| Formula | Symmetry | System | Method | Volume [Å³ per atom] | experiment |
|---|---|---|---|---|---|
| ZrTaC | C2/m | - | r2SCAN | 15.4 | - |
| hafnium tantalum carbide Hf4Ta4C7 | R3m | nonmagnetic calculation | r2SCAN | 12.4 | - |
| FeCu2Al2 | I4/mmm | - | r2SCAN | 12.1 | - |
| InSbO4 (indium antimonate) | P21/c | - | r2SCAN+rVV10 | 12.1 | - |
| intermetallic V3Cu4 | Cmme | - | PBEsol | 12.0 | - |
| Zn3(OH)2S2 | Fdd2 | - | r2SCAN+rVV10 | 13.8 | - |
| Nb2Ru3Ge2 | R3m | - | r2SCAN | 15.8 | - |
| Zr(TeO3)2 | P41212 | - | r2SCAN | 16.2 | - |
| Co5Al4Ge2 | P-3m1 | - | r2SCAN | 12.1 | - |
| MnAlTi5TaO16 | Cmm2 | - | r2SCAN+U | 10.3 | - |
| Al2Ti2S7 | P-3m1 | - | vdW-DF3-opt2 | 19.2 | - |
| PdSiO3 | Pmma | - | HSE06+D3 | 11.8 | - |
| lithium gold oxide Li3AuO | Pm-3m | - | r2SCAN+rVV10 | 11.9 | - |
| magnesium aluminum oxide MgAl28O42 | P3 | - | PBE0 | 8.8 | - |
| Sr3TeO6 (strontium orthotellurate) | P21/c | - | HSE06 | 14.8 | Sr3TeO6 (P-1): volume = 14.36 Å³/atom (296 K, diffraction) |
| Mg(NO3)2 (magnesium nitrate) | Pa-3 | - | PBEsol | 12.0 | - |
| In4SnS8 | R3m | - | r2SCAN+rVV10 | 23.4 | - |
| wadsleyite (Mg2SiO4) | Imma | - | r2SCAN | 9.6 | volume = 9.61 Å³/atom (diffraction) |
| sodium bismuth oxide Na3Bi2O6 | P2/c | - | r2SCAN | 14.6 | - |
| ZnSi7P2 | I-4m2 | - | r2SCAN | 19.7 | - |
| β-magnesium molybdate | - | - | r2SCAN | 13.4 | volume = 13.23 Å³/atom (293 K, diffraction) |
| potassium chromium telluride KCr2Te4 | Pmmn | - | r2SCAN+rVV10 | 31.4 | - |
| intermetallic RePt | Pmma | - | r2SCAN | 14.8 | - |
| titanium tantalum oxide Ti22Ta2O49 | Pmm2 | - | r2SCANh | 11.3 | - |
| HfVN2 | I41/amd | - | r2SCAN | 10.7 | - |
| C14 Laves phase KAu2 | P63/mmc | - | r2SCAN | 22.8 | volume = 22.34 Å³/atom (diffraction) |
| PoO2 | Fm-3m | - | r2SCAN | 13.5 | volume = 14.93 Å³/atom (diffraction) |
| WTeO6 | R-3 | - | HSE06 | 12.4 | - |
| Rb2PdSi5S12 | P4/nbm | - | r2SCAN | 28.9 | - |
| intermetallic Ta3Ru8Al3Sn2 | Pm-3m | - | r2SCAN | 14.9 | - |
| Sm5NiBi2 | Pbam | - | r2SCAN | 29.2 | - |
| lead bismuth telluride PbBiTe2 | R-3m | - | r2SCAN+rVV10 | 33.2 | - |